{"formula": "chalcopyrite silver gallium ditelluride", "measured": "bulk modulus = 35.7 GPa (chalcopyrite)", "xc": "r2SCAN+rVV10", "bulk modulus [GPa]": 49}
{"formula": "Sn₆AgPt₃", "sg": "P-3m1, no. 164", "case": "(0001) face", "xc": "r2SCAN meta-GGA", "surface energy [J/m2]": 0.30}
{"formula": "Fe₃Al (triiron aluminide)", "sg": "P4/mmm, no. 123", "case": "(001) face", "xc": "r2SCAN meta-GGA", "surface energy [J/m2]": 2.12}
{"formula": "TlTe₂", "sg": "I4/mcm, no. 140", "xc": "r2SCAN meta-GGA", "magnetic moment [μB/atom]": 0.00}
{"formula": "wurtzite magnesium selenide", "sg": "P6₃mc, no. 186", "measured": "MgSe (Fm-3m): bulk modulus = 62.8 GPa (powder, energy-dispersive X-ray diffraction under pressure)", "xc": "r2SCAN meta-GGA", "bulk modulus [GPa]": 50}
{"formula": "PbSrTe₂", "sg": "I4₁/amd, no. 141", "xc": "r2SCAN meta-GGA", "electronic permittivity by r2SCAN": 11.10}
{"formula": "MgRb₂O₂", "sg": "I-42d, no. 122", "xc": "HSE06 hybrid DFT", "calculated band gap [eV]": 3.19}
{"formula": "TcK₂O₃F₃", "sg": "P3m1, no. 156", "xc": "r2SCAN+rVV10", "hole self-trapping energy [eV]": 0.92, "depth of the self-trapped hole's level [eV]": 2.70}
{"formula": "MgCu₃O₄", "sg": "P4₂/m, no. 84", "xc": "r2SCAN+U", "volume [Å³/atom]": 10.1}
{"formula": "Bi₂Ta₁₆HfRb", "sg": "P4mm, no. 99", "xc": "r2SCAN meta-GGA", "shear modulus [GPa]": 44, "Young's modulus [GPa]": 119}
{"formula": "HgY₂Se₂S₂", "sg": "P-3m1, no. 164", "case": "(01-11) face", "xc": "r2SCAN+rVV10", "remark": "about 0.6 eV more on a face of like energy", "semilocal ionisation energy [eV]": 5.92, "semilocal electron affinity [eV]": 3.86}
{"formula": "TlSb₃₁O₄₈", "sg": "P1, no. 1", "xc": "r2SCANh", "calculated band gap with spin-orbit coupling [eV]": 2.04, "density [g/cm³]": 5.76, "energy above competing phases [meV/atom]": 41}
{"formula": "Pt₃Ti₂B₆", "sg": "R-3m, no. 166", "case": "non-spin-polarized", "xc": "r2SCAN meta-GGA", "formation energy [eV/atom]": -0.51}
{"formula": "ZnBiF₇", "sg": "Pmma, no. 51", "xc": "r2SCAN+rVV10", "bulk modulus [GPa]": 21}
{"formula": "InYSe₂", "sg": "R-3m, no. 166", "xc": "HSE06+D3", "volume [Å³/atom]": 26.9}
{"formula": "AlZrF7", "sg": "P21/c", "xc": "r2SCAN meta-GGA", "formation energy [eV/atom]": -3.96}